Computed values

Formula  Symmetry  Case  measured  Method  Remark  Result
HfOSe  P4/nmm, tetragonal  in the unit cell of HfOS  -  LDA  -  calculated lowest direct band-gap energy E_dir 0.440 eV
CoNiGe2  Pmc21  -  -  PET-OMat-S (machine-learned potential)  -  mean atomic volume 13.4 Å³ per atom
TaCr2Mn  F-43m, cubic  -  -  optB88-vdW  -  mean atomic volume 12.9 Å³ per atom
Rb2LiAlCl6  Fm-3m  -  -  PBEsol  -  K_0 27 GPa
WC-type ZrTe  -  uniaxially strained by +0.75% along [11-20]  unstrained ZrTe (P-6m2): volume 23.63 Å³/atom (diffraction)  r²SCAN  -  mean atomic volume 24.3 Å³ per atom
Ag2SnSe2Te  Cmc2_1, orthorhombic  -  -  r²SCANh  -  calculated bandgap energy 0.85 eV
Mn6AlGa2Si3  Immm, orthorhombic  -  -  r²SCAN  doubtful  formation enthalpy -0.21 eV/atom
LaPtSn  P-6m2, hexagonal  (11-20) biaxial strain, ε = -3.6%  -  LDA  doubtful  E_strain 23.20 meV/atom